Simulation summary

With r2SCAN, we obtain for aluminum (-3.6% uniaxial strain along [111], other dimensions held) a resistivity from phonons at 300 K (in the basal plane) of 1.753 μΩ cm, a resistivity from phonons at 300 K (along c) of 1.875 μΩ cm, an electron-phonon coupling constant λ of 0.323 and an electrons' mean free path at 300 K of 32.31 nm. Experimentally, unstrained Al (Fm-3m) has an electron–phonon coupling constant of 0.4. Experimentally, unstrained Al (fcc, Fm-3m) has a resistivity of 2.65 μΩ cm (300 K) and a resistivity of 2.67 μΩ cm (293 K).
Calculations on BeMgSi2P4 (space group I-4) with PBEsol (remark: doubtful) yield a mean electronic relative permittivity of 9.542, a mean lattice thermal conductivity at 300 K of 29.82 W/(m K), a lattice thermal conductivity across the c axis at 300 K of 30.48 W/(m K), a lattice thermal conductivity along the c axis at 300 K of 28.50 W/(m K), a mean lattice thermal conductivity at 300 K with a single isotope of each element of 30.51 W/(m K) and a long-wavelength refractive index (mean over directions) of 3.089.
Calculations on Si2CGe (space group I-42d) (-2.25% biaxial strain in the (001) plane, other dimensions held) with r2SCAN0 yield a computed smallest direct gap of 2.071 eV.
Calculations on K3Cu3As2 (space group R-3m) with PBEsol+D3 yield a formation energy of -0.25 eV/atom.
Calculations on Re2FeSn3 (space group Cmmm) with LDA yield a net magnetic moment of 0.34 μB/atom.
With PBEsol, we obtain for SrAu2 (space group Fd-3m) a volume of 22.1 Å³/atom. As measured, SrAu2 (Imma) has a volume of 24.15 Å³/atom (diffraction).
With HSE06, we obtain for CaAg3Ga (space group I4mm) (on the lattice of SrAg3Ga) a density of states within about 0.2 eV of the Fermi level of 0.393 states/eV per atom.
Calculations on Ti2WMoS2Se6 (space group Pmm2) with r2SCAN+D3(BJ) yield a volume of 20.5 Å³/atom.
Calculations on LiLa2AuO2Te2 (space group P-4m2) with HISS yield a computed smallest direct gap of 2.532 eV, a hole mass (harmonic mean over directions) of 0.426 m_e, a shear modulus (Hill average) of 32.76 GPa, a Young's modulus (Hill average) of 84.47 GPa, an elastic constant C11 of 133.3 GPa and an elastic constant C12 of 45.55 GPa.
With HSE06, we obtain for AlGaTe5 (space group I-4) (remark: doubtful: it includes the strain energy of another functional's geometry) an energy of mixing from Ga2Te5 and Al2Te5 in the I4/m structure of 0.727 meV/atom.
With r2SCAN, we obtain for TaRhGe (space group F-43m) a mean electron effective mass of 0.27 m_e.
Calculations on YScAg4 (space group C2/m) (+1% biaxial strain in the (010) plane) with optB86b-vdW yield a density of states within about 0.2 eV of the Fermi level of 0.432 states/eV per atom.
Calculations on CuGeTe (space group Pmn21) with PBEsol yield a formation energy of 0.05 eV/atom.
With PET-OMat-S (machine-learned potential), we obtain for rock-salt InAs (space group Fm-3m) (+1% biaxial strain in the (001) plane) (remark: without LO-TO splitting) a highest zone-center phonon frequency of 107 cm-1. In experiments on unstrained InAs (F-43m), the highest zone-centre phonon is 217 cm⁻¹ (at room temperature, by Raman scattering).
With PBEsol, we obtain for Al3AsSb2 (space group Pmm2) a hole mass (harmonic mean over directions) of 0.297 m_e, a shear modulus (Hill average) of 31.85 GPa, a Young's modulus (Hill average) of 80.93 GPa, a Poisson's ratio (Hill average) of 0.271 and a Vickers hardness (empirical estimate) of 4.809 GPa.
Calculations on Rb3NbO4 (space group Imm2) with r2SCAN0 yield a computed smallest direct gap of 5.455 eV.